Calculated properties

1. HfMnSe4 [P2/m], temperature: 300 K: r2SCAN+rVV10 lattice thermal conductivity along the a axis 5.2 W/m·K, phonon thermal conductivity along b 9.0 W/m·K, c-axis lattice thermal conductivity 1.2 W/m·K
2. CdI2-type Se2Zr, temperature: 300 K: r2SCAN+rVV10 lattice thermal conductivity (k_L) 8.1 W/m·K, κ_L (isotopically pure) 8.2 W/m·K, lattice thermal conductivity at a grain size of 100 nm 4.8 W/m·K, lattice thermal diffusivity (D_lat) 5.2 mm²/s, constant-volume volumetric heat capacity ρc_v 1.54 MJ/(m³ K), heat-capacity-weighted anharmonic phonon linewidth as a percentage of frequency 1.8
3. O2Zr [Pnma], temperature: 300 K: r²SCAN lattice thermal conductivity along the a axis 10 W/m·K, phonon thermal conductivity along b 15 W/m·K, c-axis lattice thermal conductivity 12 W/m·K; vs lab value: O2Zr (cubic, Fm-3m): thermal conductivity 2 W/(m K) (ceramic); O2Zr (phase not stated): thermal conductivity 2.1 W/(m K) (ceramic, 298 K)
4. BrH2Y [P-3m1], temperature: 600 K: r2SCAN+rVV10 lattice thermal conductivity along the a axis 5.7 W/m·K, phonon thermal conductivity along b 5.7 W/m·K, c-axis lattice thermal conductivity 0.93 W/m·K
5. Ga2SiTe [I-42d], temperature: 600 K: r2SCAN+rVV10 lattice thermal conductivity along the a axis 5.8 W/m·K, phonon thermal conductivity along b 5.8 W/m·K, c-axis lattice thermal conductivity 5.1 W/m·K
6. double perovskite LiNd2O6Os, temperature: 300 K: r²SCAN lattice thermal conductivity along the a axis 3.7 W/m·K, phonon thermal conductivity along b 3.0 W/m·K, c-axis lattice thermal conductivity 4.0 W/m·K
7. InMnS7Y3 [P6_3], temperature: 600 K: r²SCAN lattice thermal conductivity (k_L) 0.76 W/m·K, κ_L (isotopically pure) 0.76 W/m·K, lattice thermal conductivity at a grain size of 100 nm 0.69 W/m·K, lattice thermal diffusivity (D_lat) 0.41 mm²/s, constant-volume volumetric heat capacity ρc_v 1.87 MJ/(m³ K), heat-capacity-weighted anharmonic phonon linewidth as a percentage of frequency 6.9
8. BeCd2O3 [Cmc2_1], temperature: 600 K: r²SCAN lattice thermal conductivity (k_L) 2.8 W/m·K, κ_L (isotopically pure) 2.8 W/m·K, lattice thermal conductivity at a grain size of 100 nm 2.2 W/m·K, lattice thermal diffusivity (D_lat) 0.89 mm²/s, constant-volume volumetric heat capacity ρc_v 3.17 MJ/(m³ K), heat-capacity-weighted anharmonic phonon linewidth as a percentage of frequency 6.0
9. O13Rb2Ti6 [C2/m], temperature: 600 K: r²SCAN lattice thermal conductivity (k_L) 2.5 W/m·K, κ_L (isotopically pure) 2.5 W/m·K, lattice thermal conductivity at a grain size of 100 nm 2.3 W/m·K, lattice thermal diffusivity (D_lat) 0.86 mm²/s, constant-volume volumetric heat capacity ρc_v 2.94 MJ/(m³ K), heat-capacity-weighted anharmonic phonon linewidth as a percentage of frequency 6.6
10. α-O5V2, temperature: 300 K: r2SCAN+rVV10 lattice thermal conductivity along the a axis 11 W/m·K, phonon thermal conductivity along b 5.8 W/m·K, c-axis lattice thermal conductivity 3.8 W/m·K; vs lab value: thermal conductivity 4.4 W/(m K) (298 K)
11. Ge2PtS2Te2 [C2/m], temperature: 300 K: r2SCAN+rVV10 lattice thermal conductivity along the a axis 13 W/m·K, phonon thermal conductivity along b 18 W/m·K, c-axis lattice thermal conductivity 4.1 W/m·K
12. GeMgO4Zn [P4_122], temperature: 600 K: r²SCAN lattice thermal conductivity (k_L) 7.9 W/m·K, κ_L (isotopically pure) 8.0 W/m·K, lattice thermal conductivity at a grain size of 100 nm 5.2 W/m·K, lattice thermal diffusivity (D_lat) 2.1 mm²/s, constant-volume volumetric heat capacity ρc_v 3.70 MJ/(m³ K), heat-capacity-weighted anharmonic phonon linewidth as a percentage of frequency 2.7
13. O3-CoLiO2, temperature: 300 K: r2SCAN+U lattice thermal conductivity (k_L) 30 W/m·K, κ_L (isotopically pure) 31 W/m·K, lattice thermal conductivity at a grain size of 100 nm 22 W/m·K, lattice thermal diffusivity (D_lat) 8.3 mm²/s, constant-volume volumetric heat capacity ρc_v 3.64 MJ/(m³ K), heat-capacity-weighted anharmonic phonon linewidth as a percentage of frequency 1.4; vs lab value: thermal conductivity 4 W/(m K) (polycrystal, 280 K, steady-state)
14. Cu2HgSe2SiTe2 [C2], temperature: 300 K: r2SCAN+rVV10 lattice thermal conductivity along the a axis 1.4 W/m·K, phonon thermal conductivity along b 1.6 W/m·K, c-axis lattice thermal conductivity 1.7 W/m·K
15. Al2O7Si2 [C2/c], temperature: 300 K: r²SCAN lattice thermal conductivity along the a axis 21 W/m·K, phonon thermal conductivity along b 20 W/m·K, c-axis lattice thermal conductivity 23 W/m·K
16. BaGaAlTe4 [P4/nbm], at 300 K: r2SCAN+rVV10 lattice thermal conductivity (k_L) 1.8 W/m·K, κ_L (isotopically pure) 1.9 W/m·K, lattice thermal conductivity at a grain size of 100 nm 1.2 W/m·K, lattice thermal diffusivity (D_lat) 1.6 mm²/s, constant-volume volumetric heat capacity ρc_v 1.14 MJ/(m³ K), heat-capacity-weighted anharmonic phonon linewidth as a percentage of frequency 1.2